Simulation summary

According to r2SCAN meta-GGA, the 119Sn Mössbauer spectrum of Y2AlSn2 (Immm) has a Sn isomer shift relative to CaSnO₃ or SnO₂ of 1.89 mm/s, a Sn quadrupole splitting of -1.56 mm/s, a principal EFG component Vzz at the Sn site of 16.6 ×10²¹ V/m² and an asymmetry parameter of the electric field gradient at Sn of 0.92.
According to r2SCAN meta-GGA, DyPtSn (P-62m, #189) (remark: 4f levels left out) has a calculated energy gap of 0.00 eV.
According to HSE06 hybrid DFT, GeSiON2 (P21) has a calculated Eg (direct) of 5.53 eV and a calculated band gap with SOC of 5.50 eV.
According to r2SCAN meta-GGA, Y₃Ni₇Cu₂ (R-3m, #166) has a heat of formation of -0.34 eV atom⁻¹.
According to r2SCAN meta-GGA, rhabdophane-type NdPO₄ (remark: 4f levels left out) has a dE_g/dP of 51.1 meV/GPa, a calculated volume deformation potential of the band gap aV of -5.38 eV, a calculated derivative of the smallest direct gap with respect to ln V of -5.38 eV and a modulus of hydrostatic compression of 105 GPa. Experimentally, NdPO4 (P21/c) has a bulk modulus of 127 GPa (polycrystal).
According to r2SCAN meta-GGA, ScMgSn₂ (I4/mmm, #139) has an imaginary part of the interband dielectric function at 0.5 eV of 68, an imaginary part of the interband dielectric function at 0.75 eV of 55, an imaginary part of the interband dielectric function at 1 eV of 26, an imaginary part of the interband dielectric function at 1.25 eV of 26, an imaginary part of the interband dielectric function at 1.5 eV of 29 and an imaginary part of the interband dielectric function at 2 eV of 31.
According to r²SCAN+U, LiCuMnO₄ (Imma, #74) has a magnetic moment at the Cu site of -1.00 μ_B and a magnetic moment at the Mn site of 2.65 μ_B.
According to r2SCAN meta-GGA, Mn₄ZnInN₂ (P-6m2, #187) has a heat of formation of -0.35 eV atom⁻¹.
At the r²SCAN+rVV10 level, Rb₂AgNp₃S₈ (P1, #1) shows an effective electron mass at 20° to the a* axis of 1.8 m₀ and an electron effective mass at 18° from the b axis of 7.5 m₀.
At the r²SCAN+rVV10 level, Tl2TeF (C2/m) shows a conduction-band effective mass of 0.56 m₀.
At the r2SCAN meta-GGA level, Li4SeO5 (C2/c) shows a single-crystal elastic constant C44 of 32.7 GPa, a single-crystal elastic constant C55 of 54.2 GPa, a single-crystal elastic constant C66 of 70.4 GPa, a single-crystal elastic constant C15 of 16.7 GPa, a single-crystal elastic constant C25 of 3.1 GPa and a single-crystal elastic constant C35 of -20.4 GPa.
According to r2SCAN meta-GGA, Mn2GaCr3Se8 (R-3m) has a single-crystal elastic constant C11 of 117 GPa, a single-crystal elastic constant C12 of 52.6 GPa, a single-crystal elastic constant C13 of 45.7 GPa, a single-crystal elastic constant C33 of 125 GPa, a single-crystal elastic constant C44 of 25.9 GPa and a single-crystal elastic constant C14 of 7.7 GPa.